Computed values

As measured, K1 P2 S6 Sb1 (P21) has a volume of 24.63 Å³/atom (293 K, diffraction). According to r²SCAN, K1 P2 S6 Sb1 in Pc, monoclinic has a volume of 25.7 Å3/atom.

According to HSE06+D3, Br3 Cd2 I1 in Pm, monoclinic has a volume of 29.7 Å3/atom.

Experiment gives TaPt3 (P21/m) a volume of 15.35 Å³/atom (diffraction). At the r2SCAN+rVV10 level, TaPt3 in P21/m shows a volume of 15.4 Å3/atom.

According to r²SCAN, KBiTi2O6 in P1 has a volume of 12.4 Å3/atom.

According to r2SCAN+rVV10, HgCdSiTe4 in I-4 has a volume of 32.1 Å3/atom.

In the lab, LaMg (Pm-3m) shows a volume of 31.29 Å³/atom (diffraction). At the r²SCAN level, B2 LaMg shows a volume of 31.5 Å3/atom.

According to r²SCAN, Ag2 Li3 Sr1 in P6/mmm, hexagonal has a volume of 22.0 Å3/atom.

At the GGA-PBE level, Li2CuSiP in R3m shows a volume of 15.0 Å3/atom.

According to r2SCAN+rVV10, Rb1 S3 in C2, monoclinic has a volume of 29.7 Å3/atom.

According to r2SCAN+rVV10, Br1 Cl2 Ge1 Rb1 in P21/m, monoclinic has a volume of 30.7 Å3/atom.

According to r²SCAN, Cu1 Pd1 Zn2 in Fm-3m, cubic has a volume of 13.3 Å3/atom.

According to r²SCAN, Al7 Li1 N10 Si2 in P21, monoclinic has a volume of 10.1 Å3/atom.

At the r²SCAN level, O8 P2 Tl2 Zr1 in P-3, trigonal shows a volume of 17.0 Å3/atom.

At the r²SCAN level, Nb1 Re1 Si1 in Pnma, orthorhombic shows a volume of 15.2 Å3/atom.

At the r²SCAN level, Cu1 Li4 N2 Na1 in Imm2, orthorhombic shows a volume of 11.5 Å3/atom.

According to r²SCAN, O5 Tl4 U1 in I4/m, tetragonal has a volume of 19.7 Å3/atom.